DFT results

Within PET-OMat-S (machine-learned potential), monoclinic Cu$_6$PtNiCo$_2$ (space group Pm, #6) is found to have a volume of 12.0 Å³/atom.
Rb2MgClBr3 (space group Immm) was studied in r2SCAN, where its volume equals 32.4 Å³/atom.
Within PET-MAD-S 1.6 (machine-learned potential), β-strontium cyanamide is found to have a volume of 17.3 Å³/atom. As measured, it has a volume of 17.12 Å³/atom (293 K, diffraction).
Within PET-OMat-S (machine-learned potential), orthorhombic NiBi (nickel bismuthide) (space group Cmcm, #63) is found to have a volume of 19.1 Å³/atom.
Within PET-OMat-S (machine-learned potential), tetragonal AgAu$_4$Ni (space group P4/mmm, #123) is found to have a volume of 16.7 Å³/atom.
rhombohedral In$_3$Mg$_2$ (space group R-3m, #166) was studied in r2SCAN, where its volume equals 23.8 Å³/atom.
Within r2SCAN, orthorhombic InZn$_2$La (space group Pmma, #51) is found to have a volume of 22.3 Å³/atom.
tetragonal Ga$_2$Pd$_9$Ta (space group I4/mmm, #139) was studied in MACE-MPA-0 (machine-learned potential), where its volume equals 15.3 Å³/atom.
Within MACE-MPA-0 (machine-learned potential), GaAlGe (space group F-43m) is found to have a volume of 20.2 Å³/atom.
monoclinic IrV$_2$Te$_6$ (space group C2/m, #12) was studied in PBEsol, where its volume equals 23.5 Å³/atom.
Within SevenNet-0 (machine-learned potential), monoclinic SrZrO$_3$ (strontium zirconate) (space group C2/c, #15) is found to have a volume of 16.1 Å³/atom. In the lab, SrZrO3 (Pnma) shows a volume of 13.79 Å³/atom (diffraction).
monoclinic HgZnCuBSe$_4$ (space group C2, #5) was studied in r2SCAN, where its volume equals 21.0 Å³/atom.
monoclinic Cr$_3$Zn$_2$O$_8$ (space group C2/m, #12) was studied in r2SCAN, where its volume equals 10.5 Å³/atom.
Within PBEsol, tetragonal ScGeSe (space group P4/nmm, #129) is found to have a volume of 18.9 Å³/atom.
Within r2SCAN, tetragonal Zn$_4$Cu$_5$Ag (space group P4/mmm, #123) is found to have a volume of 12.8 Å³/atom.
Within r2SCAN, rhombohedral Gd$_4$RbCs$_3$Se$_8$ (space group R-3m, #166) is found to have a volume of 32.9 Å³/atom.